Calculated properties

CsF in F-43m by PBE -> formation energy per atom -2.6 eV/atom [observed: CsF (Fm-3m): formation enthalpy -553.4 kJ/mol (298.15 K, evaluated thermochemical data)]